Ga7N2P5 (R3m) by DFT (PBEsol) (remark: without LO-TO splitting) => top optical phonon 609 cm-1
AgCuBi2S2Te2 (C2) by hybrid DFT (HSE06) => theoretical band gap 0.84 eV
In₄AlP₄Sb (Imm2, no. 44) by DFT (r2SCAN) => volume 26.2 Å³/atom
ScSi2 (P21/m), on the lattice of TiSi2 by hybrid DFT (HSE06) => theoretical band gap 0.00 eV
Rb₂LiBi (Cmcm, no. 63) by DFT (PBEsol) => lowest optical phonon at the zone centre (negative if imaginary) 39.52 cm⁻¹
Y₃AlO (Pm-3m, no. 221) by PET-OMAD-S (machine-learned potential) => longitudinal speed of sound in a polycrystal 5.604 km/s, transverse speed of sound in a polycrystal 3.327 km/s, elastic Debye temperature 400.3 K
Pd₂CoAu (P4/mmm, no. 123) by PBEsol+SOC => net moment 0.64 μB/atom
Ba₂CdTeO₆ (R-3, no. 148), +3.6% equibiaxial strain in (0001), other strain components zero by hybrid DFT (HSE06) => theoretical band gap 2.40 eV; vs lab value: unstrained Ba2CdTeO6 (I4/m): band gap = 3.3 eV (powder, diffuse reflectance)
ZrSnPtS6 (P3m1) by DFT-LDA => mean electron mass 0.52 m_e
InSBr (Pmn2₁, no. 31) by BEEF-vdW => energy of formation -0.79 eV/atom
SrSnP₂O₈ (C2/m, no. 12) by HSE06+BSE => binding energy of the lowest direct exciton 1.067 eV, refractive index at 589 nm with excitons 1.743
Sr2PtPd3 (R-3m) by MACE-MPA-0 (machine-learned potential) (remark: without LO-TO splitting) => top optical phonon 190 cm-1
theta-Al₂O₃ (C2/m, no. 12), (001) plane strained biaxially by -1% by DFT (PBEsol) => volume 9.3 Å³/atom; vs lab value: unstrained Al2O3 (C2/m): volume = 9.37 Å³/atom (diffraction)
Ga₃AlPAs₃ (R3m, no. 160), (11-20) plane strained biaxially by +2.4% by DFT (PBEsol) => volume 22.8 Å³/atom
CuAlTe2 (I-42d), +1.5% biaxial strain in the (100) plane by hybrid DFT (HSE06) => volume 28.0 Å³/atom
GaAlB2N4 (R3m) by DFT (r2SCAN) => lowest optical phonon at the zone centre (negative if imaginary) 139.6 cm⁻¹, mean lattice thermal conductivity at 300 K 20.72 W/(m K), lattice thermal conductivity across the c axis at 300 K 23.57 W/(m K), mean lattice thermal conductivity at 300 K with a single isotope of each element 21.25 W/(m K)
Sc₃Cu₂Zn (P4/mmm, no. 123) by MACE-MPA-0 (machine-learned potential) => shear modulus (Hill average) 43.07 GPa, Young's modulus (Hill average) 107.7 GPa, elastic constant C11 116.6 GPa, elastic constant C12 50.09 GPa, elastic constant C13 50.04 GPa, elastic constant C33 113.8 GPa
Ta₇Mo (Cmmm, no. 65) by hybrid DFT (HSE06) => energy of formation -0.06 eV/atom
Na₂LiPSe₄ (I-4, no. 82) by DFT (r2SCAN) => static permittivity 14.0
Ti₂VC₂Si (P6₃mc, no. 186) by hybrid DFT (HSE06) => theoretical band gap 0.00 eV
CrTiSi₃C₅ (P3m1, no. 156) by DFT (r2SCAN) (remark: doubtful) => hole mass (harmonic mean over directions) 0.523 m_e
Na₂MnSnS₄ (I-4, no. 82) by r²SCAN+rVV10 (remark: doubtful: it relaxed to a cell whose proportions differ from the given one's by over 8%) => largest spin moment on one atom 4.313 μB
BeHgZn₂Te₄ (I-4, no. 82) by PET-OMat-S (machine-learned potential) => bulk modulus 43 GPa
Sc2CuAgSn2S6 (Cm) by DFT (PBEsol) => energy of formation -1.01 eV/atom
MgHfNiPd (Cmm2, no. 35) by SOGGA => energy of formation -0.49 eV/atom
Ti₃NiRh₂ (P4/mmm, no. 123) by DFT (PBEsol) => energy of formation -0.62 eV/atom
SrZrAu2Zn2 (P-3m1) by PET-OMAD-S (machine-learned potential) => lowest optical phonon at the zone centre (negative if imaginary) 66.85 cm⁻¹
K₂AgYI₆ (R3, no. 146) by WC => hole mass (harmonic mean over directions) 0.794 m_e
Na₂CaO₂ (P-3m1, no. 164) by HLE16 (remark: doubtful) => hole mass (harmonic mean over directions) 3.934 m_e
Ag₂ZrTeO₆ (R3, no. 146) by DFT (PBEsol) (remark: doubtful: the cell is unstable against strain in DFT) => elastic constant C11 185.7 GPa, elastic constant C12 129.7 GPa, elastic constant C13 67.40 GPa, elastic constant C33 80.36 GPa, elastic constant C44 -5.16 GPa
Zn₃Ga₂ (P-3m1, no. 164) by hybrid DFT (HSE06) => energy of formation 0.14 eV/atom
MgCdSn2As4 (I-4) by DFT (PBEsol) => energy of formation -0.18 eV/atom